Q: What does DFT-HSE06 give for O4 P1 Sn1 [#14]?
A: The theoretical min. direct gap is 4.89 eV, the theoretical SOC-corrected band gap is 4.77 eV and the theoretical lowest direct bandgap including spin-orbit interaction is 4.88 eV.

Q: What does DFT-HSE06 give for Cd3ZnTe4 [P-43m]?
A: The theoretical min. direct gap is 1.71 eV, the theoretical SOC-corrected band gap is 1.41 eV and the theoretical lowest direct bandgap including spin-orbit interaction is 1.41 eV.

Task: estimate the DFT-HSE06 result for As1 Rb3 S4 [#217].
Answer: theoretical min. direct gap 3.34 eV and theoretical SOC-corrected band gap 3.32 eV

Q: What does GW (G0W0@r2SCAN) give for Ba5Sb2O2 [P4/mmm]?
A: The theoretical min. direct gap is 1.26 eV, the Z factor at the valence band edge is 0.76, the quasiparticle weight at the conduction band minimum is 0.77, the theoretical SOC-corrected band gap is 1.09 eV and the theoretical lowest direct bandgap including spin-orbit interaction is 1.09 eV.

Task: estimate the DFT-HSE06 result for Ba3 O13 P4 [#1].
Answer: theoretical min. direct gap 7.14 eV and theoretical SOC-corrected band gap 7.14 eV

Q: What does r2SCAN+rVV10 give for Cl6 Ir1 Li1 Rb2 [#164]?
A: The theoretical min. direct gap is 2.29 eV and the theoretical SOC-corrected band gap is 2.13 eV.

Experiment gives Cu2 Eu1 S4 Si1 (P3121) a band gap of 2.36 eV.
Q: What does DFT-HSE06 give for Cu2 Eu1 S4 Si1 [#121]?
A: The theoretical min. direct gap is 2.20 eV.

Q: What does DFT-HSE06 give for C11H18O3 [#4]?
A: The theoretical min. direct gap is 5.78 eV and the theoretical SOC-corrected band gap is 5.67 eV.

Q: What does DFT-HSE06 give for Br7 Fe2 H2 [#1]?
A: The theoretical min. direct gap is 2.43 eV.

Q: What does r2SCAN+rVV10 give for In2 Se2 Te2 Zn1 [#5]?
A: The theoretical min. direct gap is 1.10 eV and the theoretical SOC-corrected band gap is 0.97 eV.

Task: estimate the r2SCAN+U result for Mo1 O2 Sc1 [#15].
Answer: theoretical min. direct gap 0.58 eV

Q: What does DFT-HSE06 give for α-MnMoO4-type CrVO4 [#12]?
A: The theoretical min. direct gap is 3.73 eV.

Q: What does DFT-HSE06 give for Ba4 O9 Ta2 [#15]?
A: The theoretical min. direct gap is 5.12 eV, the theoretical SOC-corrected band gap is 4.96 eV and the theoretical lowest direct bandgap including spin-orbit interaction is 5.08 eV.

Q: What does DFT-HSE06 give for AgZnGaTe3 [Cm]?
A: The theoretical min. direct gap is 0.98 eV, the theoretical SOC-corrected band gap is 0.83 eV and the theoretical lowest direct bandgap including spin-orbit interaction is 0.83 eV.

Q: What does DFT-HSE06 give for BaYbI4 [P2/m]?
A: The theoretical min. direct gap is 2.79 eV, the theoretical SOC-corrected band gap is 2.18 eV and the theoretical lowest direct bandgap including spin-orbit interaction is 2.18 eV.

Task: estimate the DFT-HSE06 result for Mg2 S4 Zr1 [#63].
Answer: theoretical min. direct gap 1.36 eV and theoretical SOC-corrected band gap 1.08 eV